DFT results

crystal & symmetry & case & experiment & theory & remark & result \\
\hline
hexagonal tungsten disilicide & - & C_Si defect, 1 in 18 & - & PET-OMAD-S (machine-learned potential) & - & energy of substitution 3.52 eV \\
Ta2AuAl & I4/mmm & (100) surface, 9.7 Å film & - & r2SCAN meta-GGA & - & electronic DOS in a window of about ±0.2 eV centered on the Fermi energy 0.651 states/eV per atom \\
tellurium dioxide & C2/c & - & - & r2SCAN+rVV10 & - & cell parameter a 7.236 angstrom; b 4.925 angstrom; length of lattice vector c 5.256 angstrom \\
Cd2OSe & Pnma & (100) slab, 9.0 Å film & - & HSE03 & - & electron affinity χ 4.45 eV \\
InSbSe3 & Pnma & - & band gap 0.92 eV (optical measurement) & r2SCAN meta-GGA & - & calculated band gap Eg 1.16 eV \\
LiMnPO5 & P-1 & Mn_Li^{×} defect, 32-atom cell & - & HSE06 hybrid DFT & - & calculated largest eigenvalue gap in the neighborhood of the Fermi level 2.311 eV; calculated energy gap between occupied and unoccupied states 2.311 eV; total magnetization of the cell 4 μB; largest on-site spin moment 4.241 μB \\
RbCrF6 & R-3 & (11-20) slab, 7.5 Å film & - & BLYP & - & net spin moment 0.12 Bohr magnetons per atom \\
Fe3IrSi4 & R3 & Fe_Ir^{×} defect, 32-atom cell & - & optB88-vdW & - & electronic DOS in a window of about ±0.4 eV centered on the Fermi energy 0.755 states/eV per atom; spin polarisation near the Fermi level 5.71 %; total magnetization of the cell 3.866 μB; largest on-site spin moment 0.364 μB \\
Ti5C4O & Immm & (001) slab, 22.8 Å film & - & r2SCAN meta-GGA & - & vacuum work function 3.48 eV \\
γ-molybdenum monocarbide & P-6m2 & Al_Mo defect, 1 in 18 & - & DFT (PBEsol) & - & electronic DOS in a window of about ±0.4 eV centered on the Fermi energy 0.325 states/eV per atom \\
Y3Rh2AuIn3 & P-62m & - & - & WC & doubtful: it includes the strain energy of another functional's geometry & heat of formation -0.78 eV per atom \\
MoGe2 & P6222 & - & MoGe2 (Pnma): volume 15.65 Å³/atom (diffraction) & r2SCAN meta-GGA & - & volume per atom 15.0 Å³/atom \\
SrCa2YPt & P2/m & W_Sr defect, 1 in 6 & - & r2SCAN meta-GGA & - & electronic DOS in a window of about ±0.4 eV centered on the Fermi energy 0.858 states/eV per atom \\
Cd2Zn3S4Se & I-4m2 & - & - & DFT (PBEsol) & - & cell parameter a 3.943 angstrom; length of lattice vector c 28.27 angstrom; mass density 4.746 g/cm3; mean nearest-neighbor separation 2.385 angstrom; smallest interatomic separation 2.342 angstrom \\
TaPt3Ni & C2/c & (110) slab, 8.5 Å film & - & r2SCAN+rVV10 & - & vacuum work function 4.95 eV \\
FrK2As & Fm-3m & Ba_K defect, 1 in 16 & - & HSE06 hybrid DFT & doubtful: the k-mesh, or the interpolation on it, may be too coarse & calculated largest eigenvalue gap in the neighborhood of the Fermi level 0.939 eV \\
BaCoO2 & P3121 & (10-10) surface, 16.4 Å film & - & PBEsol+DMFT & - & calculated band gap Eg 2.60 eV \\
TiCr2 & Fd-3m & Cu_Cr defect, 1 in 16 & - & r2SCAN meta-GGA & - & energy of substitution 0.72 eV \\
Y3AgAl3Ge2 & P31m & - & - & DFT-LDA & - & electronic DOS in a window of about ±0.4 eV centered on the Fermi energy 0.424 states/eV per atom \\
Pt4Au3 & R-3m & - & - & PET-OMat-S (machine-learned potential) & - & elastic modulus C44 21.67 GPa; isotropic Poisson ratio (VRH) 0.414 \\
BaNiAuP & P4/nmm & (101) slab, 7.3 Å film & - & PET-MAD-S 1.6 (machine-learned potential) & - & surface energy γ 0.73 J/m² \\
CaAg2GaS4 & I-42m & (100) surface, 13.6 Å film & - & MACE-MPA-0 (machine-learned potential) & - & surface energy γ 0.23 J/m² \\
MnFeGe & Pmmn & (010) slab, 3.8 Å film & - & HSE12s & doubtful: it includes the strain energy of another functional's geometry & surface energy γ 1.09 J/m² \\
ZrCuGa & P-6m2 & Cu_i^{×} defect, 36-atom cell, from the pure elements & - & DFT (PBEsol) & - & defect formation enthalpy ΔHf 0.71 eV \\
Cd4SnS4Se & R3m & (11-20) surface, 5.8 Å film & - & DFT (PBEsol) & doubtful: the cell's symmetry or starting geometry may have kept it from a lower structure & surface energy γ 0.66 J/m² \\
CaPt3B & P-31m & Va_Ca^{×} defect (14-fold site), 30-atom cell & - & HSE06 hybrid DFT & - & electronic DOS in a window of about ±0.4 eV centered on the Fermi energy 0.205 states/eV per atom \\
Sr2P2O7 & C2/m & (110) surface, 17.0 Å film & - & HSE06 hybrid DFT & - & electron affinity χ 0.90 eV \\
TaMnB4 & P6/mmm & Cr_Mn defect, 1 in 8 & - & HSE06 hybrid DFT & - & electronic DOS in a window of about ±0.4 eV centered on the Fermi energy 0.185 states/eV per atom; spin polarisation near the Fermi level 3.88 %; total magnetization of the cell 0.304 μB; largest on-site spin moment 3.238 μB \\
Nb4AlC2As & P-6m2 & As_Nb^{×} defect (site 2 of 2), 32-atom cell & - & r2SCAN meta-GGA & - & electronic DOS in a window of about ±0.4 eV centered on the Fermi energy 0.380 states/eV per atom \\
Sr4Pt2Au & R-3m & - & - & r2SCAN meta-GGA & - & volume per atom 29.2 Å³/atom \\
molybdenum nitride trichloride & P-1 & 2D slab, 1 layer & - & HISS & - & calculated lowest direct bandgap 3.346 eV \\
Ta2W3MoN6 & P3m1 & Va_Mo^{×} defect, 48-atom cell & - & rMS-RPBEl & - & electronic DOS in a window of about ±0.4 eV centered on the Fermi energy 0.478 states/eV per atom \\